Calculated properties

Li3Bi (lithium bismuthide) (space group P63/mmc, No. 194) by PBEsol+D3 -> volume 19.8 Å3/atom
Mn5Co4Pt (space group P4/mmm) by PBEsol -> electronic density of states near the Fermi level (within about 0.2 eV) 0.756 states/eV per atom, spin polarisation near the Fermi level 74.18 %, highest spin magnetic moment among all atomic sites 3.306 μB
rutile SnO2 (space group P42/mnm), +2.25% shear strain between [100] and [001] by PBE -> hole effective mass (harmonic mean over directions) 1.502 m0
MgZn3O4 (space group P3m1, No. 156), -3.6% (0001) biaxial strain, out-of-plane dimension fixed by HSE06@PBE -> calculated smallest valence-to-conduction band gap at the same k-point 3.143 eV; vs experiment: Mg0.25Zn0.75O (alloy, wurtzite, P63mc): band gap 3.8 eV (film, 300 K, optical absorption)
HfSi3C2Ge2 (space group P3m1, No. 156) by MACE-MPA-0 (machine-learned potential) (remark: doubtful: it includes the strain energy of another functional's geometry) -> E_form 0.10 eV/atom
corundum-type indium oxide by PBE -> volume 13.2 Å3/atom; vs experiment: volume 12.61 Å³/atom (diffraction)
ZnSiO3 (zinc metasilicate) (space group Imm2, No. 44), +1.2% [100] uniaxial strain by PBEsol -> hole effective mass (harmonic mean over directions) 0.975 m0, strain energy E_s 1.457 meV/atom, tension-positive uniaxial stress 4.688 GPa
Sr2OsGeO6 (space group Fm-3m) by LDA -> electronic density of states near the Fermi level (within about 0.2 eV) 0.611 states/eV per atom, highest spin magnetic moment among all atomic sites 0.000 μB